ringwoodite (magnesium orthosilicate) / PET-MAD-S 1.6 (machine-learned potential) / volume: 9.4 Å³/atom; vs measured: volume = 9.36 Å³/atom (diffraction)
calcium fluoride (CaF2) (Fm-3m) / LDA / volume: 12.9 Å³/atom; vs measured: volume = 13.50 Å³/atom (100 K, diffraction)
Si2N (P42/mnm) / PET-OMat-S (machine-learned potential) / volume: 20.9 Å³/atom
ZB gallium(III) arsenide, at 6 GPa / r²SCAN / volume: 21.2 Å³/atom; vs measured: GaAs (F-43m) at ambient pressure: volume = 22.59 Å³/atom (diffraction)
β-tungsten monoboride / r²SCAN / volume: 10.3 Å³/atom; vs measured: WB (I41/amd): volume = 10.27 Å³/atom (diffraction)
Li2ICl (P4/mmm) / PET-OMAD-S (machine-learned potential) / volume: 21.5 Å³/atom
Mo3Rh (P-6m2) / PBEsol / volume: 14.9 Å³/atom
defect chalcopyrite mercury gallium telluride / PBE / volume: 33.7 Å³/atom
bcc barium metal, at 3 GPa / PET-OMAD-S (machine-learned potential) / volume: 44.5 Å³/atom; vs measured: Ba (Im-3m) at ambient pressure: volume = 62.50 Å³/atom (5 K, diffraction)
LiPt5 (P6/mmm) / r²SCAN / volume: 17.5 Å³/atom
Sr2HgN2 (I4/mmm) / PW91 / volume: 20.4 Å³/atom
zinc-blende ZnS (F-43m), -0.8% uniaxial strain along [111] / PBEsol / volume: 19.1 Å³/atom; vs measured: unstrained ZnS (F-43m): volume = 19.09 Å³/atom (diffraction)